At the Vashishta (force field) level, silicon carbide (SiC) (space group P3m1) (-3% uniaxial strain along [11-20]) shows a mean atomic volume of 10 Å³/atom. Experiment gives unstrained SiC (24-layer polytype, R3m) a volume of 10.37 Å³/atom (diffraction).

According to GFN1-xTB (tight binding), In2GaAlP4 (space group Cm) has a mean atomic volume of 24 Å³/atom.

According to PBEsol, MgLaPd2Ge (space group I-4m2) has a mean atomic volume of 20 Å³/atom.

According to PBEsol, MgSb2 (space group Pna21) has a mean atomic volume of 36 Å³/atom.